YNbO₄ (yttrium niobate) (P2₁/c); DFT (PBE); average Y-site bond length (6 nearest neighbors): 2.268 angstrom
FeNi₃B₂ (Fmm2); AM05 (remark: not the ground state); magnetic moment per atom: 0.30 μB per atom
NbTiN₂ (P6̄m2); PET-OMat-S (machine-learned potential); ΔHf: -1.34 eV/atom
ZnSiN₂ (zinc silicon nitride) (P6̄m2); PBE+D3(BJ); unit-cell edge length a: 3.136 angstrom; length of lattice vector c: 5.404 angstrom; density: 4.383 g/cc; mean nearest-neighbour (NN) spacing: 1.810 angstrom
AgCuHgI₄ (P222), +1% equibiaxial strain in (001); DFT (PBE); unit-cell edge length a: 6.337 angstrom; b-axis length: 6.484 angstrom; length of lattice vector c: 6.462 angstrom; density: 5.501 g/cc; mean nearest-neighbour (NN) spacing: 2.708 angstrom; minimum first-shell distance around Ag: 2.862 angstrom
Ti₃Ru₂Al₃ (Pmm2), uniaxial strain ∥ [100]: +1.6%; DFT (PBE); magnetic moment per atom: 0.09 μB per atom
ScCu (Pm3̄m), lattice fixed to that of YCu; r2SCAN meta-GGA; calculated E_gap: 0.00 eV; vs experimental value: unstrained ScCu (CsCl type, Pm-3m): band gap = 0 eV (a metal, no gap)
GaAs (gallium arsenide), -1.5% equibiaxial strain in (001); SevenNet-0 (machine-learned potential) (remark: without LO-TO splitting); ω_max(Γ): 221 cm⁻¹; vs experimental value: unstrained GaAs (F-43m): highest zone-centre phonon = 267.5 cm⁻¹ (zone-centre TO phonon)